Simulation summary

Ra2Au3Ge5 (space group Ibam) by PBEsol, at 300 K with vibrations -> V(300 K) from PBEsol including phonons 23.26 Å3/atom
Mo3P (space group I-42m, #121) by PBEsol, at 300 K with vibrations -> V(300 K) from PBEsol including phonons 14.32 Å3/atom; vs experiment: volume = 14.46 Å³/atom (173 K, diffraction)
BiRhDy (space group F-43m, #216) by PBEsol, at 300 K with vibrations -> V(300 K) from PBEsol including phonons 23.82 Å3/atom
Al4Ba (space group I4/mmm, #139) by PBEsol, at 300 K with vibrations -> V(300 K) from PBEsol including phonons 23.29 Å3/atom
NdNi2As2 (space group P4/nmm) by PBEsol, at 300 K with vibrations -> V(300 K) from PBEsol including phonons 16.32 Å3/atom; vs experiment: volume = 16.15 Å³/atom (diffraction)
Hf2ScLiN4 (space group I-4m2, #119) by PBEsol, at 300 K with vibrations -> V(300 K) from PBEsol including phonons 11.13 Å3/atom
CuZn3 (space group Pnma) by PBEsol, at 300 K with vibrations -> V(300 K) from PBEsol including phonons 13.28 Å3/atom
Zr3NaN4 (space group Pm-3m, #221) by PBEsol, at 300 K with vibrations -> V(300 K) from PBEsol including phonons 11.78 Å3/atom
Ni2LaP2 (space group I4/mmm, #139) by PBEsol, at 300 K with vibrations -> V(300 K) from PBEsol including phonons 15.15 Å3/atom; vs experiment: volume = 15.47 Å³/atom (diffraction)
Ti2HfO (space group Cmmm, #65) by PBEsol, at 300 K with vibrations -> V(300 K) from PBEsol including phonons 14.30 Å3/atom
Cu3K3P2 (space group R-3m, #166) by PBEsol, at 300 K with vibrations -> V(300 K) from PBEsol including phonons 23.11 Å3/atom; vs experiment: volume = 23.53 Å³/atom (diffraction)
TaZr2CN2 (space group R3m, #160) by PBEsol, at 300 K with vibrations -> V(300 K) from PBEsol including phonons 11.80 Å3/atom